Computed values

* D019 Fe3Ge (space group P63/mmc): r2SCAN total magnetic moment per atom 1.91 μ_B/atom; vs measured: saturation moment per atom = 1.43 μB (Ni3Sn type)
* Ag$_{2}$HgS$_{2}$ (space group P2$_{1}$/c, no. 14): r2SCAN elastic shear modulus 7 GPa, elastic modulus 21 GPa
* Ta$_{8}$PdSe (space group P4/nmm, no. 129): r2SCAN+rVV10 ρ$_{calc}$ 15.19 g/cm^3, energy above the lowest-energy combination of other phases 0 meV/atom, E$_{coh}$ 7.63 eV atom⁻¹, electronic density of states at the Fermi level N(E$_{F}$) 0.83 per eV per atom
* RbVMoCl6 (space group P3m1): PBE formation enthalpy -1.32 eV atom⁻¹
* Fe2SiO4 (space group P21/m): r2SCAN+U computed minimum direct band gap 2.06 eV
* Hf$_{6}$Ni$_{7}$Be$_{16}$ (space group Fm-3m, no. 225): r2SCAN ρ$_{calc}$ 8.33 g/cm^3, energy above the lowest-energy combination of other phases 7 meV/atom, E$_{coh}$ 4.93 eV atom⁻¹, electronic density of states at the Fermi level N(E$_{F}$) 0.20 per eV per atom
* Y$_{2}$NiIr (space group Pmc2$_{1}$, no. 26), treated as non-magnetic: r2SCAN ρ$_{calc}$ 8.54 g/cm^3, E$_{coh}$ 5.65 eV atom⁻¹, electronic density of states at the Fermi level N(E$_{F}$) 0.57 per eV per atom
* MnAu (space group Pmn21): r2SCAN formation enthalpy -0.33 eV atom⁻¹
* ZnBe$_{4}$O$_{5}$ (space group P2$_{1}$, no. 4), gap: HSE06, wavelength: 589, thickness: 500: r2SCAN with independent particles and HSE06's gap ε$_{∞}$ (IPA) 3.00
* MnSeO$_{3}$ (manganese selenite) (space group Pnma, no. 62): r2SCAN+U largest atom-resolved magnetic moment 4.27 Bohr magnetons, net magnetization 0.00 T, magnetic energy difference ΔE = E$_{other}$ − E$_{FM}$ (lowest-energy other order) -14 meV per magnetic atom; vs measured: ordered moment = 4.64 μB (for Mn, 2.6 K, neutron powder diffraction)
* SrTiF$_{6}$ (strontium hexafluorotitanate) (space group R-3, no. 148): HSE06 computed VBM–CBM gap 7.23 eV
* Te$_{2}$SO$_{7}$ (space group Pmn2$_{1}$, no. 31): r2SCAN formation enthalpy -1.21 eV atom⁻¹
* BaRuSbF (space group P4/nmm, no. 129), treated as non-magnetic: r2SCAN ρ$_{calc}$ 6.88 g/cm^3, E$_{coh}$ 4.86 eV atom⁻¹, electronic density of states at the Fermi level N(E$_{F}$) 0.197 per eV per atom
* Na$_{2}$AuH$_{3}$ (space group I-4m2, no. 119): r2SCAN total magnetic moment per atom 0.00 μ_B/atom
* Ba$_{2}$InTaO$_{6}$ (barium indium tantalate) (space group R-3m, no. 166): r2SCAN ρ$_{calc}$ 7.69 g/cm^3, energy above the lowest-energy combination of other phases 39 meV/atom, E$_{coh}$ 6.09 eV atom⁻¹
* Au2P5 (space group C2/m): r2SCAN formation enthalpy -0.12 eV atom⁻¹
* Cs$_{2}$ZrF$_{6}$ (cesium hexafluorozirconate) (space group P-3m1, no. 164): PBE ρ$_{calc}$ 4.11 g/cm^3, energy above the lowest-energy combination of other phases -57 meV/atom, E$_{coh}$ 5.05 eV atom⁻¹
* Fe$_{2}$OCl$_{4}$ (space group C2/m, no. 12): r2SCAN energy above the lowest-energy combination of other phases 53 meV/atom
* RbMnH$_{3}$ (space group R-3m, no. 166): r2SCAN+rVV10 cell volume per atom 13.9 Å³/atom
* ordered Cs$_{0.5}$K$_{0.5}$PdF$_{3}$ (space group Fm-3m, no. 225): r2SCAN computed VBM–CBM gap 1.87 eV
* K$_{5}$Co$_{2}$F$_{12}$ (space group C2/m, no. 12): r2SCAN+U cell volume per atom 16.2 Å³/atom
* ScMnCo (space group Imma), transition: Curie: PBE force theorem, mean field Curie point from molecular-field theory with force-theorem exchange constants 749 K
* Li$_{2}$Ga$_{7}$ (space group R3m, no. 160): r2SCAN cell volume per atom 18.9 Å³/atom
* Mn$_{4}$AsCl$_{5}$ (space group P2/m, no. 10): r2SCAN+U+rVV10 ρ$_{calc}$ 3.60 g/cm^3, energy above the lowest-energy combination of other phases -17 meV/atom
* NaPF$_{6}$ (sodium hexafluorophosphate) (space group P4$_{2}$/mcm, no. 132): r2SCAN ρ$_{calc}$ 3.02 g/cm^3, energy above the lowest-energy combination of other phases 24 meV/atom, E$_{coh}$ 4.15 eV atom⁻¹; vs measured: NaPF6 (cubic, Fm-3m): density = 2.505 g/cm³
* rubidium tantalum sulfide (RbTaS3) (space group P63mc): HSEsol cell volume per atom 25.9 Å³/atom
* BaAl2S4 (space group I-4): r2SCAN+rVV10 ρ$_{calc}$ 2.92 g/cm^3, energy above the lowest-energy combination of other phases 72 meV/atom, E$_{coh}$ 4.81 eV atom⁻¹
* FePO$_{4}$ (ferric phosphate) (space group C222, no. 21): r2SCAN ρ$_{calc}$ 1.66 g/cm^3, energy above the lowest-energy combination of other phases 41 meV/atom, E$_{coh}$ 5.31 eV atom⁻¹; vs measured: FePO4 (α, trigonal, P3121): density = 3.02 g/cm³
* AgLuF$_{4}$ (space group I4/mcm, no. 140): r2SCAN total magnetic moment per atom 0.00 μ_B/atom
* cubic perovskite cesium germanium tribromide: r2SCAN+rVV10 elastic shear modulus 16 GPa, elastic modulus 41 GPa
* Ti$_{2}$Ta$_{3}$C$_{3}$N$_{2}$ (space group Immm, no. 71): r2SCAN formation enthalpy -1.14 eV atom⁻¹
* BiCdO$_{2}$I (space group Amm2, no. 38): r2SCAN+rVV10 cell volume per atom 21.5 Å³/atom